Simulation summary

1. pyrochlore Cd2O7Re2: vdW-DF2 (remark: in its own antiferromagnetic order) magnetic moment 0.00 μB per atom
2. BaCuEr2O5 in #62: r²SCAN+D3 (remark: in its own antiferromagnetic order; 4f moments left out) magnetic moment 0.00 μB per atom
3. L21 InNi2Ti: BEEF-vdW magnetic moment 0.00 μB per atom
4. L12-ordered CoPt3: PBE+D3 magnetic moment 0.70 μB per atom [experiment: saturation moment per atom 0.7 μB]